Computed values

DFT (r2SCAN) gives V7Ga2O6 [C2/m, #12] (remark: doubtful: a missing or small moment may come from starting with too little spin, or none) a mass density of 6.223 g/cm³, an average distance from each atom to its closest neighbor of 2.006 Å, a lattice parameter a of 17.05 Å, a unit-cell parameter b of 2.679 Å, a c-axis lattice parameter of 7.154 Å and an angle between the a and c axes of the conventional cell of 104.8 deg.
hybrid DFT (HSE06) gives Pb2MoWO8 [I-4] a mass density of 7.478 g/cm³, an average distance from each atom to its closest neighbor of 1.918 Å, a lattice parameter a of 5.486 Å, a c-axis lattice parameter of 12.13 Å and an average Pb-site bond length (8 nearest neighbors) of 2.647 Å. In experiments on PbMo0.5W0.5O4 (alloy, tungstenian wulfenite (chillagite), I41/a), the density is 7.5 g/cm³ (single crystal, natural mineral, specific gravity, W:Mo about 1:1).
DFT (r2SCAN) predicts that ordered LiGaSe1.5S0.5 [Fmm2, #42] has a mass density of 4.228 g/cm³, an average distance from each atom to its closest neighbor of 2.535 Å, a lattice parameter a of 6.235 Å, a unit-cell parameter b of 10.44 Å, a c-axis lattice parameter of 10.19 Å and an average Li-site bond length (10 nearest neighbors) of 3.111 Å.
DFT (r2SCAN) gives SrTaB4 [P6/mmm, #191] a mass density of 7.768 g/cm³, an average distance from each atom to its closest neighbor of 2.096 Å, a lattice parameter a of 3.126 Å, a c-axis lattice parameter of 7.875 Å and an average Ta-site bond length (12 nearest neighbors) of 2.448 Å.
HSE06+D3 predicts that C4Cl3CoO4Si [R3, #146] has a mass density of 1.956 g/cm³, an average distance from each atom to its closest neighbor of 1.469 Å, a lattice parameter a of 10.01 Å, a c-axis lattice parameter of 8.969 Å and an average Si-site bond length (4 nearest neighbors) of 2.105 Å.
DFT (r2SCAN) predicts that Sc4Bi3S [Cmmm, #65] has a mass density of 7.034 g/cm³, an average distance from each atom to its closest neighbor of 2.848 Å, a lattice parameter a of 8.278 Å, a unit-cell parameter b of 11.65 Å, a c-axis lattice parameter of 4.106 Å and an average Bi-site bond length (6 nearest neighbors) of 2.958 Å.
DFT (r2SCAN) predicts that RbK2P [P4/mmm] (P4/mmm order with 33% unlike pairs) has a mass density of 1.641 g/cm³ and an average distance from each atom to its closest neighbor of 3.508 Å.
DFT (r2SCAN) gives ZrTaCoNi3 [Cm, #8] (Cm ordering, 33% unlike pairs) a mass density of 10.68 g/cm³, an average distance from each atom to its closest neighbor of 2.490 Å, a lattice parameter a of 8.345 Å, a unit-cell parameter b of 4.823 Å, a c-axis lattice parameter of 8.324 Å and an angle between the a and c axes of the conventional cell of 109.7 deg.
DFT (PBEsol) predicts that Sr2Fe3O5 [Immm, #71] has a mass density of 5.758 g/cm³, an average distance from each atom to its closest neighbor of 2.064 Å, a lattice parameter a of 3.350 Å, a unit-cell parameter b of 3.964 Å, a c-axis lattice parameter of 18.36 Å and an average distance from the Fe site to its first coordination shell of 2.021 Å.
hybrid DFT (HSE06) gives K4NiPdS4 [C2/m, #12] a mass density of 3.155 g/cm³, an average distance from each atom to its closest neighbor of 2.661 Å, a lattice parameter a of 10.06 Å, a unit-cell parameter b of 7.142 Å, a c-axis lattice parameter of 7.029 Å and an angle between the a and c axes of the conventional cell of 110.4 deg.
DFT (r2SCAN) gives CoAlGe [P4_2/mmc, #131] a mass density of 6.093 g/cm³ and an average distance from each atom to its closest neighbor of 2.412 Å.
DFT (PBEsol) gives CdCuAs [I4_1md, #109] a mass density of 7.535 g/cm³, an average distance from each atom to its closest neighbor of 2.532 Å, a lattice parameter a of 3.876 Å, a c-axis lattice parameter of 14.72 Å and an average Cd-site bond length (12 nearest neighbors) of 3.044 Å.
DFT (r2SCAN) gives LaAg2AlPb [I4_1/amd, #141] a mass density of 8.247 g/cm³, an average distance from each atom to its closest neighbor of 2.786 Å, a lattice parameter a of 6.533 Å and a c-axis lattice parameter of 22.22 Å.
DFT (PBEsol) gives Co4PdRu3 [P-6m2, #187] (remark: not the ground state) a mass density of 11.05 g/cm³, an average distance from each atom to its closest neighbor of 2.537 Å, a lattice parameter a of 5.232 Å, a c-axis lattice parameter of 4.091 Å and an average Ru-site bond length (12 nearest neighbors) of 2.576 Å.
DFT (r2SCAN) predicts that Hf2NbSn [Cmcm, #63] has a mass density of 11.50 g/cm³, an average distance from each atom to its closest neighbor of 2.921 Å, a lattice parameter a of 6.525 Å, a unit-cell parameter b of 10.13 Å, a c-axis lattice parameter of 4.964 Å and an average Sn-site bond length (12 nearest neighbors) of 3.097 Å.
DFT (r2SCAN) predicts that AuNiSn [P-62m, #189] has a mass density of 12.29 g/cm³, an average distance from each atom to its closest neighbor of 2.660 Å, a lattice parameter a of 7.395 Å, a c-axis lattice parameter of 3.203 Å and an average Au-site bond length (13 nearest neighbors) of 2.943 Å.
DFT (PBEsol) predicts that PbTiO3 [Amm2, #38] has a mass density of 8.146 g/cm³, an average distance from each atom to its closest neighbor of 1.982 Å, a lattice parameter a of 3.888 Å, a unit-cell parameter b of 5.587 Å, a c-axis lattice parameter of 5.687 Å and an average Pb-site bond length (12 nearest neighbors) of 2.813 Å. As measured, PbTiO3 (P4mm) has a density of 7.9 g/cm³ (single crystal).
DFT (PBEsol) predicts that LaIn3 [Pm-3m] has a mass density of 7.688 g/cm³, an average distance from each atom to its closest neighbor of 3.330 Å, a lattice parameter a of 4.709 Å and an average La-site bond length (12 nearest neighbors) of 3.330 Å. Experimentally, LaIn3 (Pm-3m) has a = 4.739 Å.
DFT (PBEsol) predicts that ordered Sc0.4In0.2Ga0.4N [P-1, #2] (P-1 ordering, 56% unlike pairs) has a mass density of 6.359 g/cm³, an average distance from each atom to its closest neighbor of 2.136 Å, a lattice parameter a of 5.382 Å, a unit-cell parameter b of 5.439 Å and a c-axis lattice parameter of 8.189 Å.
DFT (r2SCAN) gives Cr2Ru5Rh5 [P4mm, #99] (P4mm ordering, 62% unlike pairs) a mass density of 11.69 g/cm³, an average distance from each atom to its closest neighbor of 2.622 Å, a lattice parameter a of 3.761 Å and a c-axis lattice parameter of 11.28 Å.
DFT (r2SCAN) gives AuZrP2 [P4/nmm, #129] a mass density of 8.462 g/cm³, an average distance from each atom to its closest neighbor of 2.699 Å, a lattice parameter a of 3.743 Å, a c-axis lattice parameter of 9.810 Å and an average Au-site bond length (8 nearest neighbors) of 2.710 Å.
DFT (r2SCAN) gives ordered In0.5Al0.5Se [R-3m, #166] a mass density of 5.282 g/cm³, an average distance from each atom to its closest neighbor of 2.755 Å, a lattice parameter a of 3.750 Å and an average Se-site bond length (3 nearest neighbors) of 2.580 Å.
DFT (r2SCAN) predicts that W2PtAl3 [R-3m, #166] has a mass density of 12.19 g/cm³, an average distance from each atom to its closest neighbor of 2.550 Å, a lattice parameter a of 5.085 Å, a c-axis lattice parameter of 11.75 Å and an average W-site bond length (16 nearest neighbors) of 2.960 Å.
DFT (r2SCAN) predicts that KLiVF6 [P312, #149] has a mass density of 3.004 g/cm³, an average distance from each atom to its closest neighbor of 1.966 Å, a lattice parameter a of 5.357 Å, a c-axis lattice parameter of 4.693 Å and an average K-site bond length (6 nearest neighbors) of 2.505 Å.